Q: What does r2SCAN meta-GGA give for YFeO3 (Pm-3m) (fixed YAlO3 cell)?
A: The magnetic moment per atom is 0.58 μB per atom.

Q: What does r2SCAN meta-GGA give for Fe4Co3Pt (Cmmm)?
A: The D(E) averaged from about 0.2 eV below to about 0.2 eV above E_F is 0.717 states/eV per atom, the spin polarisation near the Fermi level is -63.35 % and the maximum local spin moment is 3.111 μB.

Task: estimate the SevenNet-0 (machine-learned potential) result for RuTa3O8 (R-3).
Answer: bulk modulus K 227 GPa

Task: estimate the DFT-LDA result for YBaCuFeO5 (P4mm) (+3% uniaxial deformation along [001]).
Answer: mean lateral strain ε_lat -0.416 %

Task: estimate the MS2 result for CsCl-type RuSi (Pm-3m).
Answer: cell volume per atom 12.4 Å³ per atom

Task: estimate the DFT-LDA result for InGaS2Te (Imm2) (remark: doubtful).
Answer: direction-averaged hole mass m_h (harmonic mean) 1.785 m0

Q: What does MACE-MPA-0 (machine-learned potential) give for InVSe4 (P21/c) (+0.5% uniaxial strain along [010])?
A: The strain energy is 0.137 meV/atom and the tension-positive uniaxial stress is 0.375 GPa.

Q: What does DFT (PBE) give for ReFeAs (P-62m)?
A: The ΔH_f is 0.15 eV atom⁻¹.

Measurements on unstrained MnSe (P63mc) find a volume of 24.70 Å³/atom (diffraction).
Task: estimate the DFT (PBEsol) result for MnSe (P63/mmc) (+2.4% biaxial strain in the (11-20) plane) (remark: not the ground state).
Answer: cell volume per atom 17.9 Å³ per atom

Q: What does PBE+U give for LiFeO2 (Fd-3m)?
A: The cell volume per atom is 9.4 Å³ per atom.

Task: estimate the DFT-LDA result for TiTaGe2 (Cmmm) (pressure: 5 GPa).
Answer: D(E) averaged from about 0.2 eV below to about 0.2 eV above E_F 0.544 states/eV per atom

Task: estimate the r2SCAN meta-GGA result for Sr2HfSnO6 (P4/mmm).
Answer: average electron effective mass 0.33 m0

Q: What does DFT-LDA give for AgAuRe2O8 (I-4) (remark: doubtful: it includes the strain energy of another functional's geometry)?
A: The ΔH_f is -1.27 eV atom⁻¹.

Q: What does DFT (PBEsol) give for ordered Na2S0.5Se0.5 (P4/mmm) ((001) plane strained biaxially by +2%, remaining dimensions unchanged)?
A: The average electron effective mass is 0.25 m0.

Task: estimate the DFT (PBE) result for VSnS4 (Cmmm) (pressure: 3 GPa).
Answer: cell volume per atom 20.5 Å³ per atom

Task: estimate the PET-OMAD-S (machine-learned potential) result for ordered Mg3P1.5As0.5 (R-3m).
Answer: bulk modulus K 57 GPa

As measured, MgTa2O6 (P42/mnm) has a volume of 11.38 Å³/atom (diffraction).
Task: estimate the DFT (PBE) result for trirutile MgTa2O6.
Answer: cell volume per atom 11.6 Å³ per atom

Experiment gives Sb2SSe2 (alloy, Pnma) a band gap of 1.25 eV (nanostructure, optical absorption).
Task: estimate the GW (G₀W₀@PBE) result for Sb2SSe2 (P3m1) (pressure: 3 GPa) (remark: doubtful: the step to a band edge, which was taken from another method's bands, may not hold here).
Answer: computed minimum direct band gap 0.388 eV

When AgCd (Pm-3m) is measured, the band gap is 0 eV (metallic, no gap).
Task: estimate the DFT (PBE) result for AgCd (Fd-3m).
Answer: computed band gap 0.00 eV

Q: What does DFT (PBEsol) give for ordered Sn0.3Ge0.4Si0.3 (Cm)?
A: The cell volume per atom is 24.9 Å³ per atom.

Task: estimate the r2SCAN meta-GGA result for Mo8N5 (P-4m2).
Answer: cell volume per atom 11.5 Å³ per atom

Task: estimate the LAK result for WMoS3Se (P3m1).
Answer: average electron effective mass 0.58 m0

Task: estimate the revTPSS result for CoAl (P3m1).
Answer: D(E) averaged from about 0.2 eV below to about 0.2 eV above E_F 0.879 states/eV per atom, Fermi velocity averaged over the Fermi surface 2.443 10⁵ m/s, spin polarisation near the Fermi level -48.48 % and maximum local spin moment 1.347 μB

Q: What does AM05+U give for Cd2Zn2S3Se (P3m1)?
A: The cell volume per atom is 22.6 Å³ per atom.

Task: estimate the PET-MAD-S 1.6 (machine-learned potential) result for W2Ru3 (I4/mmm).
Answer: wavenumber of the lowest-lying optical phonon at the Brillouin zone centre (negative if imaginary) 54.05 cm^-1

Task: estimate the MACE-MPA-0 (machine-learned potential) result for YC6 (P63/mmc).
Answer: cell volume per atom 11.2 Å³ per atom

Q: What does PBE+D3(BJ) give for MoSSe (P-6m2) (uniaxially strained by +1% along [0001], zero transverse strain)?
A: The mean NN distance is 2.465 angstrom, the d_min(S–first shell) is 2.415 angstrom and the d_max from S to its first coordination shell is 2.415 angstrom.

Q: What does DFT (PBEsol) give for ordered NiSi0.25Ge0.75 (Cm)?
A: The density ρ is 7.769 g/cm^3, the mean NN distance is 2.374 angstrom, the a-axis length is 11.56 angstrom, the length of lattice vector b is 3.717 angstrom, the c is 4.872 angstrom and the β (conventional cell) is 101.0 °.

Q: What does DFT (PBEsol) give for ScPb2NbO6 (Pmm2) (+1% uniaxial deformation along [010])?
A: The cell volume per atom is 13.7 Å³ per atom.

Task: estimate the DFT (PBEsol) result for Cd3F2Br4 (I4/mmm) (+0.8% equibiaxial strain in (001)).
Answer: a-axis length 7.984 angstrom, c 8.460 angstrom, density ρ 4.279 g/cm^3, mean NN distance 2.410 angstrom, d_min(F–first shell) 2.115 angstrom and d_max from F to its first coordination shell 2.115 angstrom

Task: estimate the r2SCAN meta-GGA result for PbZrO3 (Amm2) (-2% uniaxial deformation along [010]).
Answer: average electron effective mass 0.36 m0

In experiments on AuCu (P4/mmm), the volume is 14.39 Å³/atom (diffraction).
Q: What does DFT-LDA give for AuCu (Amm2)?
A: The cell volume per atom is 14.7 Å³ per atom.